hexagonal VRuGe (P-6m2, #187) (on the lattice of NbRuGe) was studied in DFT-LDA, where its density of states within about 0.2 eV of the Fermi level equals 0.778 states/eV per atom and its mean Fermi velocity equals 3.791 10⁵ m/s. Within GGA-PBEsol, rhombohedral ordered Ba0.5Ca0.5S (R-3m, #166) (remark: without LO-TO splitting) is found to have a top optical phonon of 245 cm⁻¹. Within r²SCAN, W2SiGe (Cmmm) (on the lattice of Ti2SiGe) is found to have a density of states within about 0.2 eV of the Fermi level of 0.718 states/eV per atom and a mean Fermi velocity of 5.779 10⁵ m/s. Within LAK, trigonal Al3PAs2 (P3m1, #156) is found to have an energy of formation of -0.62 eV per atom. cubic Co2AlSi (Fm-3m, #225) was studied in r²SCAN+SOC, where its density of states within about 0.2 eV of the Fermi level equals 0.252 states/eV per atom, its largest spin moment on one atom equals 0.720 μB and its largest orbital moment on one atom, in size equals 0.015 μB. Within PBEsol+D3(BJ), monoclinic CuSbTe (C2/c, #15) (remark: doubtful: it includes the strain energy of another functional's geometry) is found to have an energy of formation of 0.08 eV per atom. tetragonal Hf2WIn (P4/mmm, #123) was studied in RPA@r²SCAN (remark: doubtful: it includes the strain energy of another functional's geometry), where its energy of formation equals -0.12 eV per atom. orthorhombic TaNbGe (Fmmm, #69) (+2% uniaxial strain along [001]) was studied in DFT-LDA, where its calculated band gap equals 0.00 eV. B1 aluminium nitride (-1.5% biaxial strain in the (111) plane, other dimensions held) was studied in vdW-DF-C09, where its calculated smallest direct gap equals 5.934 eV. Experiment gives AlN (F-43m) a smallest direct gap of 5.93 eV (film, spectroscopic ellipsometry). TiMo5Sb2 (P-4m2) was studied in r²SCAN+SOC, where its volume equals 16.5 Å³ per atom. rhombohedral LiLu2NbO6 (R3, #146) was studied in MACE-MPA-0 (machine-learned potential), where its volume equals 13.0 Å³ per atom. Within HSE, tetragonal Ti4GaSi (I422, #97) is found to have a calculated band gap of 0.00 eV. monoclinic ZrSnO4 (C2/c, #15) was studied in r²SCAN, where its shortest distance from Sn to another atom equals 1.998 Å. Within HSE, orthorhombic Sr4NiPtCu2P4 (Imm2, #44) (+2% biaxial strain in the (001) plane) is found to have a calculated band gap of 0.00 eV. Within r²SCAN, trigonal Sr3NbSn2O9 (P-3m1, #164) (on the lattice of Ba3NbSn2O9) is found to have a density of states within about 0.4 eV of the Fermi level of 0.310 states/eV per atom. monoclinic TaTi3Si4 (Pm, #6) was studied in r²SCAN, where its resistivity at 300 K equals 31.0 μΩ cm. tetragonal Fe2AlSi (P4/mmm, #123) (-2.4% biaxial strain in the (100) plane) was studied in MACE-MPA-0 (machine-learned potential), where its energy relative to the unstrained cell equals 16.06 meV/atom and its mean in-plane stress, positive in tension equals -10.14 GPa. RbAgCl2 (P4/nmm) was studied in MS-B86bl, where its energy of formation equals -1.14 eV per atom. tetragonal Y3Lu3Ru4In2 (I4/mmm, #139) was studied in r²SCAN, where its energy of formation equals -0.52 eV per atom. trigonal Ta2Nb2CN (P3m1, #156) (+2% biaxial strain in the (0001) plane, other dimensions held) was studied in r²SCAN, where its mean distance to the nearest neighbour equals 2.200 Å, its shortest distance from Ta to its first shell of neighbours equals 2.180 Å and its longest distance from Ta to its first shell of neighbours equals 2.206 Å. trigonal Pb5SnS5Se (P3m1, #156) (+1.2% biaxial strain in the (0001) plane) was studied in r²SCAN, where its energy relative to the unstrained cell equals 1.890 meV/atom and its mean in-plane stress, positive in tension equals 0.947 GPa. HgGa2S2Se2 (C2) (at 2 GPa) was studied in GW (G0W0@r²SCAN), where its calculated smallest direct gap equals 2.462 eV. Within rigid-ion Morse (force field), Zr3GeO8 (P-43m) is found to have a lowest optical phonon at the zone centre (negative if imaginary) of -60.38 cm⁻¹. Within DFT-LDA, tetragonal NiCu2Sn (P4/mmm, #123) is found to have an energy of formation of -0.07 eV per atom. Measurements on NiCu2Sn (alloy, Fm-3m) find a formation enthalpy of -56.39 kJ/mol, or -0.1461 eV/atom (298 K, tin solution drop calorimetry). Within r²SCAN+rVV10, cubic MgTaNi2 (Fm-3m, #225) (on the lattice of MgTaRu2) is found to have a net moment of 0.00 μB per atom. Within r²SCAN, rhombohedral MgGa2HfO6 (R3, #146) is found to have a static permittivity of 15.1. Within r²SCAN, tetragonal Cd3Sn2SeTe4 (I4mm, #107) is found to have a density of 6.711 g/cm³, a mean distance to the nearest neighbour of 2.936 Å, a lattice constant a of 4.363 Å, a lattice constant c of 30.27 Å and a mean distance from the Cd site to its 6 nearest neighbours of 3.046 Å. Within HSE, TaW2Mo (Pm) is found to have an energy of formation of -0.09 eV per atom. Within GGA-PBEsol, rhombohedral NaLi2SbBr6 (R-3, #148) (remark: without LO-TO splitting) is found to have a top optical phonon of 273 cm⁻¹. tetragonal Ga6AlAs7 (I-4m2, #119) was studied in r²SCAN, where its calculated band gap equals 1.14 eV. VSTe (P3m1) was studied in rVV10, where its energy of formation equals -0.61 eV per atom. Within HSE, rhombohedral FeAuF6 (R-3, #148) (-0.8% biaxial strain in the (10-10) plane) is found to have a net moment of 0.38 μB per atom.